{"compound": "BaPt", "space_group": "R3̄m", "method": "hybrid DFT (HSE06)", "mean atomic volume [Å^3/atom]": 38.5, "measured": "BaPt (P63/mmc): volume 30.01 Å³/atom (293 K, diffraction)"}
{"compound": "D03 Ta₃W", "space_group": "Fm3̄m", "method": "DFT-LDA", "mean atomic volume [Å^3/atom]": 16.7}
{"compound": "In₂Ga₂As₃P", "space_group": "C2", "method": "hybrid DFT (HSE06)", "mean atomic volume [Å^3/atom]": 24.8}
{"compound": "15R-SiC", "space_group": "R3m", "system": "+1.6% (112̄0) biaxial strain", "method": "DFT (PBEsol)", "mean atomic volume [Å^3/atom]": 10.6, "measured": "unstrained SiC (P3m1): volume 10.34 Å³/atom (diffraction)"}
{"compound": "SrLi", "space_group": "P4/mmm", "method": "DFT (PBEsol)", "mean atomic volume [Å^3/atom]": 36.7}
{"compound": "LaAu2Cd2", "space_group": "I4/mmm", "method": "SOGGA", "mean atomic volume [Å^3/atom]": 22.5}
{"compound": "Hg₃CdS₂Se₂", "space_group": "Cmm2", "method": "hybrid DFT (HSE06)", "mean atomic volume [Å^3/atom]": 27.6}
{"compound": "zinc blende InP", "method": "DFT (PBEsol)", "mean atomic volume [Å^3/atom]": 25.4, "measured": "volume 25.27 Å³/atom (diffraction)"}